Simulation summary

hybrid DFT (HSE06) run on NaLi2BN2 in I4/mmm finished: computed electronic band gap = 3.45 eV
WC run on Ru4RhAl5 in P4/m finished: computed electronic band gap = 0.00 eV
hybrid DFT (HSE06) run on GeInF5 in C2/c finished: computed electronic band gap = 4.71 eV
DFT (r2SCAN) run on InAl2P2As in I-4m2, uniaxially strained by -1.2% along [110] finished: computed electronic band gap = 1.72 eV
r2SCANh run on Mg3BN3 in P4/mmm, +2% uniaxial strain along [001] finished: computed electronic band gap = 1.46 eV
DFT (LDA) run on CuCNSe in R3m, constrained to the CuCNS lattice finished: computed electronic band gap = 1.45 eV
PBEsol+SOC run on ZrTiAs in I4/mmm finished: computed electronic band gap = 0.00 eV
hybrid DFT (HSE06) run on Ba6NaCd2In3 in Immm, (010)-plane biaxial strain: +2%, cell clamped out of plane finished: computed electronic band gap = 0.00 eV
HSE12 run on Ag2BC2 in I4/mmm, constrained to the Mg2BC2 lattice finished: computed electronic band gap = 0.00 eV
DFT (r2SCAN) run on Ta in Im-3m, -1% uniaxial strain along [001] finished: computed electronic band gap = 0.00 eV; vs observed: unstrained Ta (Im-3m): band gap 0 eV (a metal, no gap)
r2SCAN+D3(BJ) run on chlorine trifluoride in Cmc2_1 (remark: doubtful: it relaxed to a cell whose proportions differ from the given one's by over 8%) finished: computed electronic band gap = 3.34 eV
hybrid DFT (HSE06) run on rock-salt zirconium carbide in Fm-3m, (110) plane strained biaxially by +3% finished: computed electronic band gap = 0.00 eV